We ran DFT (r2SCAN) on C substituting for N in willemite-II Si3N4 (I-43d) (1 in 16) and found that its cell parameter a is 6.468 Å, its average bond length at the dopant site (3 nearest neighbors) is 1.822 Å and its atomic volume change ΔΩ/Ω_0 is 1.241 %.
We ran PET-OMAD-S (machine-learned potential) on Cu2ScY (No. 123) and found that its Hill-averaged shear modulus G_H is 36.57 GPa, its VRH-averaged elastic modulus E is 95.37 GPa, its energy of mixing ΔE_mix (reference states: YCu and ScCu, both in space group Pm-3m) is 28.35 meV atom⁻¹, its Poisson's ratio from the Hill-averaged bulk and shear moduli is 0.304, its v_L (polycrystal) is 4.684 km s⁻¹ and its polycrystalline transverse sound velocity is 2.487 km s⁻¹.
When a B_O center in AgO (No. 131) (doped with 5% boron and biaxially strained by -0.8% in the (001) plane) is calculated with DFT (PBEsol), the cell parameter a is 3.201 Å, the unit-cell parameter c is 5.529 Å, the average bond length at the dopant site (4 nearest neighbors) is 2.085 Å and the atomic volume change ΔΩ/Ω_0 is 0.081 %.
We ran HSE06@PBE on the (100) surface of Pb2SSe (P4/nmm) (8.5 Å film) and found that its electron affinity (EA) is 3.23 eV.
We ran r2SCAN+D3(BJ) on Pt2S6Sn (No. 12) and found that its ΔH_f is -0.54 eV/atom.
We ran DFT (PBE) on the (11-20) surface of L11 CuPt (t_film = 6.8 Å) and found that its WF is 4.67 eV.
When Al4TaTi (No. 38) is calculated with PET-OMAD-S (machine-learned potential) (remark: without LO-TO splitting), the highest Γ-point phonon frequency is 348 1/cm.
When a (001) film of Ru2Al3 (about 7 Å thick) is calculated with DFT (PBE), the WF is 3.27 eV.
We ran PBEsol+D3 on the (10-10) surface of 4H-SZn (No. 186) (t_film = 6.7 Å) (remark: doubtful: it includes the strain energy of another functional's geometry) and found that its surface energy per unit area is 0.84 J/m².
We ran DFT (PBEsol) on the (0 1 0) surface of ordered Hf0.5Zr0.5O2 (No. 7) (t_film = 15.7 Å) and found that its E_vac − E_VBM is 7.31 eV.
When rock salt SSr (No. 225) is calculated with DFT (PBE), the cell parameter a is 6.062 Å, the mass per unit volume is 3.569 g cm⁻³, the avg. NN distance r_NN is 3.031 Å and the average distance d_avg from S to the 6 nearest atoms is 3.031 Å. As measured, it has a = 6.02 Å and a density of 3.7 g/cm³ (NaCl type).
We ran rVV10 on a 2D form of HfS2 (No. 194) (4 layers thick) and found that its cleaving energy is 0.38 J/m².
When the (11-20) surface of AsCsF6 (No. 148) (t_film = 11.1 Å) is calculated with PET-OMAD-S (machine-learned potential), the surface energy per unit area is 0.07 J/m².
We ran vdW-DF-cx on the (1 0 0) surface of NbW2 (No. 69) (t_film = 8.0 Å) and found that its electronic DOS in a window of about ±0.2 eV centered on the Fermi energy is 1.005 states/eV per atom.
We ran DFT (PBE) on a neutral V_Sn center (site 2 of 2) in LiO6SbSn2 (No. 146) (supercell size: 30 atoms) and found that its mean outward relaxation of the nearest neighbours around the defect is 0.305 Å and its greatest distance moved by any host atom is 0.904 Å.
When a Cu_Ni center in tetrataenite (FeNi) (6.25% Cu-doped) is calculated with DFT (PBEsol), the cell parameter a is 2.468 Å, the unit-cell parameter c is 3.548 Å, the average bond length at the dopant site (12 nearest neighbors) is 2.494 Å and the atomic volume change ΔΩ/Ω_0 is 0.394 %.
When a 2D form of ordered Mg0.5Cd0.5Cl2 (No. 12) (2 layers thick) is calculated with WC, the E_vac − E_VBM is 7.86 eV.
We ran DFT (PBEsol) on CoFeNiPt (No. 47) and found that its electronic DOS in a window of about ±0.4 eV centered on the Fermi energy is 0.846 states/eV per atom, its spin polarization ratio near the Fermi energy is -38.52 % and its highest spin magnetic moment among all atomic sites is 2.847 Bohr magnetons.
We ran Stillinger-Weber (force field) on Cd4Hg4SeTe7 (No. 156) and found that its Hill-averaged shear modulus G_H is 17.90 GPa, its VRH-averaged elastic modulus E is 47.25 GPa, its C11 is 68.87 GPa, its C12 is 32.52 GPa, its C13 is 29.48 GPa and its C33 is 72.20 GPa.
When AgCuZn2 (No. 123) is calculated with DFT (PBE), the B_0 is 101 GPa.
We ran vdW-DF-cx on a neutral V_O center (site 4 of 5) in B-type O3Sc2 (supercell of 30 atoms, under oxygen-rich conditions) (remark: doubtful: it includes the strain energy of another functional's geometry) and found that its formation energy E_f is 6.67 eV.
We ran rev-vdW-DF2 on PbSb2Te4 (No. 166) and found that its volume per atom is 33.2 Å³ per atom.
We ran DFT (PBEsol) on a (110) surface slab of RuSc (thickness ≈ 9 Å, Nb substituted for the outermost Sc) and found that its WF is 4.65 eV.
When a neutral V_C center (next to 3 Al and 3 Hf) in Al4C5Hf2 (No. 166) (vs. pure elements, 33 atoms/cell) is calculated with PW91 (remark: doubtful: it includes the strain energy of another functional's geometry), the formation energy E_f is 1.21 eV.
When a neutral Y vacancy in C15 YIr2 (Fd-3m) (24-atom cell, Y-rich) is calculated with DFT (PBE) (remark: doubtful: it includes the strain energy of another functional's geometry), the formation energy E_f is 3.78 eV.
When an Au_Zn center in kesterite-type Cu2Se4SiZn (substitution level 1/4) is calculated with DFT (r2SCAN), the substitutional energy is 1.94 eV.
We ran PBE+D3(BJ) on GaSTeTl (No. 160) and found that its volume per atom is 27.9 Å³ per atom.
We ran DFT (PBEsol) on a neutral O interstitial in Cu2O (Pn-3m) (24-atom cell, O-rich) and found that its formation energy E_f is 0.01 eV.
We ran HSE06@PBE on the (100) surface of HfO2 (Pca21) (10.4 Å film) and found that its calculated E_g (direct) is 5.997 eV. Measurements on bulk HfO2 (phase not stated) find a smallest direct gap of 5.9 eV.
When AgAlCo (No. 107) is calculated with DFT (r2SCAN), the electronic DOS in a window of about ±0.2 eV centered on the Fermi energy is 0.435 states/eV per atom and the average Fermi velocity is 4.752 10⁵ m/s.
When a neutral Bi_Te center (6-fold site) in a sheet of Bi2Te3 (supercell size: 35 atoms) is calculated with DFT (PBE) (remark: doubtful), the net spin magnetic moment per cell is 0.500 Bohr magnetons and the highest spin magnetic moment among all atomic sites is 0.062 Bohr magnetons.
When a neutral V_Pt center in 1T-PtSSe (supercell size: 27 atoms) is calculated with DFT (r2SCAN) (remark: doubtful), the electronic DOS in a window of about ±0.4 eV centered on the Fermi energy is 0.227 states/eV per atom.